{"formula": "GeSi7", "sg": "P-43m", "xc": "LDA", "58.4 nm reflectivity calculated with time-dependent DFT [%]": 4.8, "30.4 nm reflectivity calculated with time-dependent DFT [%]": 0.16, "attenuation length at a wavelength of 58.4 nm from time-dependent DFT [nm]": 106.9, "attenuation length at a wavelength of 30.4 nm from time-dependent DFT [nm]": 147.7}
{"formula": "LaSc2S4", "sg": "Pnma", "xc": "r²SCAN", "K_0 [GPa]": 87}
{"formula": "K4Na2TeO6", "sg": "P21/c", "xc": "r2SCAN+rVV10", "modulus of rigidity [GPa]": 29, "Young's modulus E [GPa]": 74}
{"formula": "PKU-5 (Al4B6O15)", "case": "(02-21) surface", "xc": "r²SCAN", "γ_surf [J m-2]": 1.20}
{"formula": "CaZrAs2", "sg": "I41/amd", "xc": "r²SCAN", "magnetic moment [Bohr magnetons per atom]": 0.00}
{"formula": "MoNi8(100)", "sg": "I4/mmm", "xc": "r²SCAN", "vacuum work function [eV]": 4.68}
{"formula": "NbSn2", "sg": "P6222", "measured": "NbSn2 (Fddd): superconducting temperature = 2.6 K", "xc": "isotropic Eliashberg theory in r2SCAN", "superconducting critical temperature T_c (isotropic Migdal–Eliashberg, r2SCAN) [K]": 4.7}
{"formula": "MgGa2SnN4", "sg": "I-42m", "xc": "G₀W₀@r2SCAN (with r2SCAN's spin-orbit coupling added)", "calculated minimum direct band gap (G0W0+SOC) [eV]": 2.62, "calculated difference between the direct and fundamental band gaps (G0W0+SOC) [eV]": 0.00}
{"formula": "Gd2Zn6Ge3", "sg": "P-62m", "xc": "r²SCAN", "maximum local magnetic moment [μB]": 7.10, "magnetization [T]": 0.00, "abs(P(E_F)) [%]": 0.00, "energy of the lowest non-ferromagnetic order relative to the ferromagnetic state [meV per magnetic atom]": -12}
{"formula": "CdNi2TeO6", "sg": "R3", "xc": "HSE06, on the structure from r2SCAN+U, of the electrons alone, at long wavelengths", "optical anisotropy Δn": 0.024, "index of refraction (n)": 2.053}
{"formula": "filled β-manganese Mo3Co2N", "xc": "r²SCAN", "calculated density [g/cm³]": 9.54, "decomposition energy ΔE_d (compound minus competing phases) [meV per atom]": 35, "E_coh per atom [eV per atom]": 5.34, "N(E_F) [per eV per atom]": 0.73}
{"formula": "Ho3NTe3", "sg": "P21/c", "xc": "HSE", "remark": "4f moments left out", "magnetic moment [Bohr magnetons per atom]": 0.00}
{"formula": "Ba3Ga3Si", "sg": "Imm2", "xc": "r2SCAN, from the Fermi surface", "average plasma frequency ω_p [eV]": 1.60}
{"formula": "Gd6C3Cl5", "sg": "C2/m", "xc": "r²SCAN", "fraction of the positive contribution to thermal expansion canceled by modes with negative Grüneisen parameters at 300 K (r2SCAN) [%]": 0.00, "mean linear thermal expansion coefficient at 300 K within the full quasi-harmonic approximation (r2SCAN) [ppm/K]": 12.8, "E·⟨α_L⟩² (⟨α_L⟩ from r2SCAN at T = 300 K) [J/(m³ K²)]": 11.7}
{"formula": "CsCuO2", "sg": "Cmcm", "xc": "r²SCAN", "lattice thermal conductivity along the most conductive direction at 300 K (BTE, r2SCAN) [W m-1 K-1]": 11.67}
{"formula": "CaCoGeO4", "sg": "Pnma", "xc": "Boltzmann equation in r2SCAN+U", "remark": "without scattering by spins", "κ_L,max/κ_L,min at 300 K from the r²SCAN+U phonon BTE": 1.78, "minimum over directions of the lattice thermal conductivity κ_l at 300 K from Boltzmann transport using r2SCAN with a Hubbard U correction [W m-1 K-1]": 4.30, "average lattice thermal conductivity at 300 K (r2SCAN+U) [W m-1 K-1]": 6.13}
{"formula": "SrGaGe(0001)", "sg": "P63/mmc", "xc": "r²SCAN", "γ_surf [J m-2]": 0.86}
{"formula": "CaRhO4", "sg": "Pbcn", "xc": "r²SCAN", "magnetic moment [Bohr magnetons per atom]": 0.50}
{"formula": "CoIn", "sg": "P4/nmm", "xc": "GGA-PBEsol", "V/N [Å³/atom]": 18.0}
{"formula": "Ca2AgSi3", "sg": "Fmmm", "case": "(110) surface", "xc": "r²SCAN", "γ_surf [J m-2]": 1.00}
{"formula": "CuAu-ordered GaAlAs2", "sg": "P-4m2", "xc": "r²SCAN", "modulus of rigidity [GPa]": 46, "Young's modulus E [GPa]": 115}
{"formula": "BaMg2Sb2(10-11)", "sg": "P-3m1", "xc": "r2SCAN+rVV10", "γ_surf [J m-2]": 0.50}
{"formula": "scheelite hafnium germanate", "measured": "volume = 10.34 Å³/atom (diffraction)", "xc": "HSE", "V/N [Å³/atom]": 10.3}
{"formula": "LiLuSe2", "sg": "R-3m", "xc": "r²SCAN", "magnetic moment [Bohr magnetons per atom]": 0.00}